According to r2SCANh, TaMoO4 (tantalum molybdenum oxide) in P-1 has an average volume per atom of 11.5 Å3/atom.
At the HSE06 level, CuAuI4 (copper gold iodide) in P42/m shows an average volume per atom of 40.4 Å3/atom.
At the r2SCAN level, LiPb in R-3m shows an average volume per atom of 23.5 Å3/atom. Experimentally, it has a volume of 22.21 Å³/atom (diffraction).
At the PBE level, Cu2WTe4 (copper tungsten telluride) in I-42m shows an average volume per atom of 30.2 Å3/atom.